First-principles data

According to r2SCAN+U, with Gd³⁺ and U = 5 eV, tetragonal KSr<sub>2</sub>GdTe<sub>4</sub> [I4/mmm] (U: 5, valence: 3) has a band gap calculated using r²SCAN+U with explicit 4f electrons of 1.45 eV. At the HSE06 level, SrMgFeH5 [I4/mmm] shows a calculated E<sub>gap</sub> of 1.82 eV. According to r2SCAN, K5Ba2MnSi2 [Amm2] has a mean atomic volume of 51.7 Å^3/atom. According to r2SCAN, tetragonal Na<sub>2</sub>LaAuO<sub>3</sub> [P4/mmm] has a mean atomic volume of 15.6 Å^3/atom. At the PBEsol level, Mn3B10 [C2/m] shows an E<sub>f</sub> of -0.34 eV per atom. According to r2SCAN+D4, monoclinic C<sub>3</sub>H<sub>6</sub>PN [P2<sub>1</sub>/m] has a calculated minimum vertical gap between the valence and conduction bands of 4.46 eV. According to r2SCAN, orthorhombic LiMg<sub>2</sub>AlF<sub>8</sub> [Cmm2] has an E<sub>f</sub> of -3.73 eV per atom. At the PBE level, KNa2BN2 [I4/mmm] shows a crystal density of 2.19 g/cm3, an energy relative to competing phases of -19 meV/atom and an atomization energy per atom of 3.81 eV per atom. At the r2SCAN+U level, triclinic CoGeF<sub>8</sub> [P-1] shows a magnetization M of 0.00 μB/atom. At the r2SCAN level, orthorhombic YNiSn [Pnma] shows a mean atomic volume of 20.2 Å^3/atom. Experiment gives it a volume of 20.23 Å³/atom (diffraction). According to r2SCAN, Th3P4-type La<sub>3</sub>Se<sub>4</sub> (no spin) has a mean atomic volume of 26.9 Å^3/atom. In the lab, La3Se4 (I-43d) shows a volume of 26.45 Å³/atom (diffraction). According to r2SCANh, LuTaO4 [Pnc2] has a calculated E<sub>gap</sub> of 5.14 eV. According to r2SCAN, orthorhombic MgSc<sub>2</sub>Se<sub>4</sub> [Imma] has a magnetization M of 0.00 μB/atom. According to r2SCAN, hexagonal LuPtPb [P-62m] has an E<sub>f</sub> of -0.89 eV per atom. According to r2SCAN+rVV10, hexagonal TaBS [P6<sub>3</sub>/mmc] has a calculated E<sub>gap</sub> of 0.00 eV. According to r2SCAN+rVV10, orthorhombic CuSiO<sub>2</sub>F<sub>2</sub> [Imma] has a mean atomic volume of 12.1 Å^3/atom. According to r2SCAN+U, cubic KBaCoF<sub>6</sub> [F-43m] has a F<sub>2</sub> release energy of 3.82 eV per molecule and a mass of F<sub>2</sub> liberated in step 1 per unit mass of starting material of 5.4 %. According to r2SCAN+rVV10, La3AlC [Pm-3m] has a mean atomic volume of 28.1 Å^3/atom. According to HSE06, RbBaF3 [R-3] has a calculated minimum vertical gap between the valence and conduction bands of 7.79 eV. According to r2SCAN+rVV10, monoclinic NaTi<sub>2</sub>VO<sub>6</sub> [P2<sub>1</sub>/m] has an E<sub>f</sub> of -2.98 eV per atom. At the r2SCAN+rVV10 level, tetragonal CsSn<sub>2</sub>Br<sub>5</sub> [I4/mcm] shows a crystal density of 4.73 g/cm3, an energy relative to competing phases of -21 meV/atom and an atomization energy per atom of 3.07 eV per atom. At the r2SCAN+rVV10 level, rhombohedral CuScO<sub>2</sub> shows an E<sub>f</sub> of -2.62 eV per atom. At the a Pourbaix diagram (r2SCAN, with tabulated energies of ions and oxides) level, cubic CaMn<sub>7</sub>O<sub>12</sub> shows a maximum fraction of atoms other than O and H dissolved or released as gas at pH 14 between 0.6 and 1.5 V of 100 %, a volume ratio of oxygen-containing solid products to the parent phase at its least stable potential between 0.6 and 1.5 V at pH 14 of 0.0 and a maximum Pourbaix decomposition energy at pH 14 from 0.6 to 1.5 V of 0.35 eV per atom. At the r2SCAN+rVV10 level, tetragonal CsPdPS<sub>4</sub> [I4/mcm] shows a magnetization M of 0.00 μB/atom. At the r2SCAN level, orthorhombic TiCrB<sub>4</sub> [Pbam] shows an E<sub>f</sub> of -0.59 eV per atom. At the r2SCAN level, hexagonal LaZnSn [P6<sub>3</sub>/mmc] shows an E<sub>f</sub> of -0.72 eV per atom. According to r2SCAN+U, monoclinic Sr<sub>2</sub>Co<sub>2</sub>O<sub>5</sub> [Pm] has a crystal density of 5.07 g/cm3 and an energy relative to competing phases of 71 meV/atom. According to G0W0 from r2SCAN, before the exciton, BaAlSi5O2N7 [P1] has a one-shot GW bandgap before subtracting the exciton binding energy of 6.06 eV. According to r2SCAN, K2CoO2 [P212121] has a mean atomic volume of 17.9 Å^3/atom. According to HSE06, tetragonal BiZnO<sub>2</sub>Cl [P4mm] has a calculated minimum vertical gap between the valence and conduction bands of 4.15 eV. At the r2SCAN+rVV10 level, Cd4I7Cl [P3m1] shows a crystal density of 5.52 g/cm3 and an atomization energy per atom of 2.19 eV per atom. At the r2SCAN level, rhombohedral Eu<sub>4</sub>Be<sub>3</sub>Si<sub>3</sub>F<sub>2</sub> [R3m] shows a crystal density of 5.58 g/cm3, an energy relative to competing phases of 36 meV/atom, an atomization energy per atom of 4.34 eV per atom and a DOS at E<sub>F</sub> of 0.62 per eV per atom.